Calculated properties

Formula & Symmetry & Case & Theory & Remark & Volume [Å³ per atom] & measured \\
\hline
PdNi3Si4 & Pm & - & DFT-PBE & - & 13 & - \\
In2B3N3As2 & R3m & - & r²SCAN+rVV10 & - & 13 & - \\
TaNbC2 & P4/mmm & - & WC & - & 11 & - \\
Mg4Mn12CdGa12 & I-43m & - & DFT-PBE & - & 15 & - \\
KSrI3 & P4/mbm & - & PET-MAD-S 1.6 (machine-learned potential) & - & 48 & - \\
Si3Sb4 & P6_3/m & - & PET-OMAD-S (machine-learned potential) & - & 31 & - \\
Ti2Si3C5 & R3m & -1.2% biaxial strain in the (0001) plane & DFT-r2SCAN & - & 11 & - \\
Mg3ZnO4 & R-3m & - & DFT-r2SCAN & - & 9 & - \\
CoSb3 & Im-3 & - & SevenNet-0 (machine-learned potential) & - & 24 & volume 23.69 Å³/atom (diffraction) \\
HfNb2CN2 & P3m1 & - & DFT-PBEsol & - & 11 & - \\
C15 TaCo2 & Fd-3m & +3.6% uniaxial strain along [001] & EAM (force field) & - & 13 & unstrained TaCo2 (Fd-3m): volume 12.59 Å³/atom (diffraction) \\
HfTiO4 (hafnium titanate) & P2_1 & -1% uniaxial strain along [100] & DFT-PBE & - & 11 & - \\
In2PSb & P3m1 & at 1 GPa & SevenNet-0 (machine-learned potential) & - & 31 & - \\
Ga3PAs2 & P3m1 & - & DFT (LDA) & - & 22 & - \\
Zn5S4Se & R3m & at 6 GPa & Stillinger-Weber (force field) & - & 19 & - \\
Al5NP4 & R3m & - & GFN1-xTB (tight binding) & - & 20 & - \\
Pb3CdSeTe3 & Pmmm & -1.2% uniaxial strain along [010] & DFT-PBEsol & - & 30 & - \\
TaNb2Ru9 & Cmmm & +1.6% biaxial strain in the (100) plane & PET-OMat-S (machine-learned potential) & - & 15 & - \\
Mg3ZnF8 & Pmmm & - & DFT (LDA) & - & 11 & - \\
InBi (indium monobismuthide) & F-43m & - & DFT-PBEsol & - & 38 & InBi (P4/nmm): volume 29.88 Å³/atom (diffraction) \\
VTiCN & R3m & - & PET-OMAD-S (machine-learned potential) & - & 9 & - \\
TaWTi2Si4 & Pmm2 & +2% biaxial strain in the (100) plane & DFT-PBEsol & - & 15 & - \\
Sn3Si5 & P-43m & - & DFT-PBEsol & - & 25 & - \\
AgAuTe & Cmcm & -3% uniaxial strain along [001] & DFT-PBE & - & 26 & - \\
Sc2GaN3 & Pm & - & DFT-PBEsol & - & 13 & - \\
Sn6As3I2Cl & C2/m & at 0.5 GPa & PET-OMat-S (machine-learned potential) & - & 30 & - \\
In3GaTeSe3 & P3m1 & +2.4% biaxial strain in the (0001) plane & PBE+D3(BJ) & - & 30 & - \\
LaPd2Ge3 & P6/mmm & - & PET-OMat-S (machine-learned potential) & - & 19 & - \\
AlSb2PTe5 & P-3m1 & P-3m1 order with 33% unlike pairs & rev-vdW-DF2 & - & 29 & - \\
LiLaIn6 & P4/mmm & - & DFT-PBEsol & doubtful: the k-mesh, or the interpolation on it, may be too coarse & 24 & - \\
ε-Ag3Sn & Pmmn & - & DFT (LDA) & - & 18 & volume 18.49 Å³/atom (diffraction) \\
ReMoO6 & P4mm & - & WC & - & 14 & - \\